* zinc-blende gallium mononitride [F-43m], +1.2% biaxial strain parallel to (001): Stillinger-Weber (force field) volume per atom 11.6 Å³ per atom [lab value: unstrained GaN (P63mc): volume 11.52 Å³/atom (diffraction)]
* monoclinic AuGaSSe [Cm], +0.5% biaxial strain parallel to (001): PBE+D4 theoretical bandgap energy 0.00 eV
* PtNiGeSi [Pmn21], -1.5% uniaxial strain along [010]: PET-OMat-S (machine-learned potential) volume per atom 14.6 Å³ per atom
* hexagonal YFe5 [P6/mmm], -1% biaxial strain parallel to (0001): SevenNet-0 (machine-learned potential) total energy per atom referenced to zero strain 1.486 meV/atom, mean in-plane stress σ∥ (positive = tensile) -1.624 GPa
* Mo2SeS3, sheet, -0.8% biaxial strain in its plane: GFN1-xTB (tight binding) electron effective mass m* 0.56 m₀
* monoclinic Hf2ZrCN2 [C2/m], atomic ordering with Immm symmetry: PBEsol ρ 11.46 g cm⁻³, average nearest-neighbor distance 2.267 Å
* Pb2ZrSnSe6 [Cm], +2.25% shear strain between [100] and [010]: LAK electron effective mass m* 0.67 m₀
* orthorhombic ordered CaMg1.75Zn0.25 [Amm2]: LDA theoretical bandgap energy 0.00 eV